monoclinic ordered W₀.₅Mo₀.₅SSe in Cm, no. 8, 2D slab, 3-layer slab; LDA (remark: doubtful); electron affinity: 4.20 eV
orthorhombic AgS₃Ta in Cmcm, no. 63, As_S (4-fold site), 1-in-18 replacement; PBEsol; density of electronic states g(E) within roughly 0.4 eV on either side of the Fermi level: 0.149 states/eV per atom
L10 CoPt(1 1 0) surface, t_film = 9.4 Å; PBEsol; electron work function: 5.23 eV
orthorhombic C₃N₂NbZr₄ in Imm2, no. 44; r2SCAN; density of electronic states g(E) within roughly 0.4 eV on either side of the Fermi level: 0.278 states/eV per atom
monoclinic ordered SnS₀.₅Se₁.₅ in Pm, no. 6, 2D slab, 1L; HSE06 (remark: doubtful); electron affinity: 5.18 eV
ScAgGe in P-62m, (10-10) surface, 15.7 Å film; r2SCAN; electron work function: 4.24 eV
trigonal CGe₂Si₃ in P3m1, no. 156; PBEsol; density of electronic states g(E) within roughly 0.2 eV on either side of the Fermi level: 0.144 states/eV per atom
tetragonal niobium monophosphide(1 1 0) surface in I4₁md, no. 109, t_film = 8.3 Å; PBEsol; electron work function: 4.03 eV
monoclinic silicon(IV) oxide(1 0 0) surface in P2₁, no. 4, t_film = 13.1 Å; HSE06@PBE; calculated smallest direct gap: 3.686 eV; vs expt.: bulk SiO2 (P42/mnm): optical gap 8.75 eV (single crystal, 290 K, optical absorption threshold)
tetragonal Pt₃W(1 0 0) surface in I4/mmm, no. 139, t_film = 3.9 Å; PBE; avg. NN distance rNN: 2.604 angstrom; z_max − z_min of the slab's atomic positions: 3.053 angstrom; shortest interatomic distance: 2.574 angstrom
orthorhombic hafnium(IV) oxide(1 0 0) surface in Pca2₁, no. 29, t_film = 5.3 Å; PBE; calculated smallest direct gap: 4.181 eV; vs expt.: bulk HfO2 (phase not stated): smallest direct gap 5.9 eV
BaSrSi4 in I-4m2; LDA; density of electronic states g(E) within roughly 0.2 eV on either side of the Fermi level: 0.290 states/eV per atom
orthorhombic Al₃AsP₂ in Imm2, no. 44; PET-MAD-S 1.6 (machine-learned potential); E_form: -0.69 eV/atom
rhombohedral ordered Cd₀.₈Hg₀.₂Te in R3m, no. 160; PW91; calculated smallest direct gap: 0.436 eV; vs expt.: Cd0.8Hg0.2Te (alloy, F-43m): band gap 1.05 eV (300 K, optical transmission)
monoclinic Ge₃PbSe₃Te in Cm, no. 8; PBE; volume: 28.1 Å^3/atom
tetragonal CuO₂Sn in P4mm, no. 99; PBE+D3(BJ); E_form: -0.78 eV/atom
trigonal BGaN₂ in P3m1, no. 156, Sn_Ga (site 1 of 3), 1-in-12 replacement; MACE-MPA-0 (machine-learned potential); substitutional energy: 3.28 eV
HfC, (110) film, about 10 Å thick, with Nb for the outermost Hf; PBE; electron work function: 4.30 eV
white tin (elemental tin); LDA (VWN); density of electronic states g(E) within roughly 0.2 eV on either side of the Fermi level: 0.485 states/eV per atom; Fermi velocity averaged over the Fermi surface: 12.49 10⁵ m/s
orthorhombic Ca₂K₃O₆Sb in Fddd, no. 70, v_Ca (q = 0), relative to the pure elements, supercell of 24 atoms; PET-OMat-S (machine-learned potential); formation enthalpy: 8.19 eV
trigonal Al₂C₄Ta₃Ti₃ in P3m1, no. 156, Ag_Ti (site 3 of 3), Ag doping level: 16.7%; LDA; density of electronic states g(E) within roughly 0.4 eV on either side of the Fermi level: 0.350 states/eV per atom
orthorhombic Fe₂O₅Sr₃(0 1 0) surface in Immm, no. 71, t_film = 7.6 Å; r2SCAN (remark: doubtful: it includes the strain energy of another functional's geometry); surface energy σ: 0.89 J m-2
monoclinic Si₂Sn in C2/m, no. 12, As_Sn (next to 1 Si and 3 Sn), As doping level: 25%; PBE; density of electronic states g(E) within roughly 0.4 eV on either side of the Fermi level: 0.259 states/eV per atom
HfVSe4 in P2/m, sheet, 1 layer; PBEsol; net magnetic moment μ: 0.19 μB/atom
γ-copper monoiodide in F4̄3m, no. 216; PBE+D3(BJ); volume: 27.6 Å^3/atom; vs expt.: volume 27.74 Å³/atom (diffraction)
ordered Cd₀.₅Hg₀.₅Te, thin (112̄0)-oriented layer, approximately 9 Å thick, {110} in cubic notation; LAK; electron affinity: 3.93 eV
Na3BiO4 in P2/c; HSE06+D3(BJ); calculated energy separation between the highest filled and lowest empty states: 2.544 eV
rhombohedral PtTe in R3̄m, no. 166, 2D slab, 3-layer slab; PBE+D3(BJ); cleaving energy: 1.00 J m-2
monoclinic C₅Hf₂Mo₂Nb₂ in Cm, no. 8, W_Mo (site 2 of 2), W doping level: 16.7%; PBEsol; unit-cell edge length a: 5.507 angstrom; cell length b: 9.320 angstrom; unit cell dimension c: 5.498 angstrom; average nearest-neighbor distance at the 5-coordinate dopant site: 2.161 angstrom; lattice volume change on a per-atom basis: -0.005 %
Ga2AlP2As in P3m1, neutral As vacancy, 24-atom cell, from the pure elements; SevenNet-l3i5 (machine-learned potential); formation enthalpy: 3.38 eV
orthorhombic ordered TiNCl₀.₅Br₀.₅ in Pmm2, no. 25; MACE-MPA-0+D3(BJ) (machine-learned potential); E_form: -1.64 eV/atom
HfMoSi in Pnma, (001) surface, 16.3 Å film; PET-MAD-S 1.6 (machine-learned potential); surface energy σ: 2.69 J m-2